With GGA-PBEsol, we obtain for Ba2AuP (space group R-3m) a calculated Eg (direct) of 0.607 eV.
With HSEsol, we obtain for Ga4Al3P3Sb4 (space group R3m) a calculated Eg (direct) of 0.191 eV.
With r²SCAN, we obtain for Ag3AuSe2 (space group R32) (-1% strain applied along the [11-20] axis) a calculated Eg (direct) of 0.653 eV. In experiments on unstrained Ag3AuSe2 (I4132), the band gap is 0.9 eV (powder, diffuse reflectance).
Calculations on Cs2AuH5 (space group I4mm) with HSE06 yield a calculated Eg (direct) of 2.280 eV.
With DD-RSH-CAM, we obtain for InAlSb2 (space group P-4m2) (+1.6% isotropic strain within the (001) plane) (remark: doubtful: the k-mesh, or the interpolation on it, may be too coarse) a calculated Eg (direct) of 0.913 eV.
Calculations on silicon ditelluride (space group I-42d) (+0.8% strain applied along the [001] axis) with HSE06 yield a calculated Eg (direct) of 2.232 eV.
With TASK, we obtain for n = 3 Ruddlesden–Popper Sr4Ti3O10 (+1.6% isotropic strain within the (110) plane) a calculated Eg (direct) of 2.909 eV.
With WC, we obtain for CdZn4S3Te2 (space group R3m) (at a pressure of 2 GPa) a calculated Eg (direct) of 0.398 eV.
Calculations on GaAsSiTe (space group P3m1) (same cell size and shape as GaAsSiSe) with evGW@r2SCAN yield a calculated Eg (direct) of 1.904 eV.
Calculations on CsCdAs (space group P4/nmm) with MGGAC yield a calculated Eg (direct) of 1.053 eV.
With GGA-PBEsol, we obtain for K2LiSb (space group R3m) a calculated Eg (direct) of 0.648 eV.
Calculations on AgGaGeSe4 (space group I-4) with WC yield a calculated Eg (direct) of 0.978 eV. As measured, Ag0.5Ga0.5Ge0.5Se2 (alloy, I-42d) has a band gap of 1.85 eV (optical absorption).